crystal, functional, atomic volume [Å^3/atom], observed
fcc Mo, PBE, 16.1, Mo (Im-3m): volume 15.59 Å³/atom (diffraction)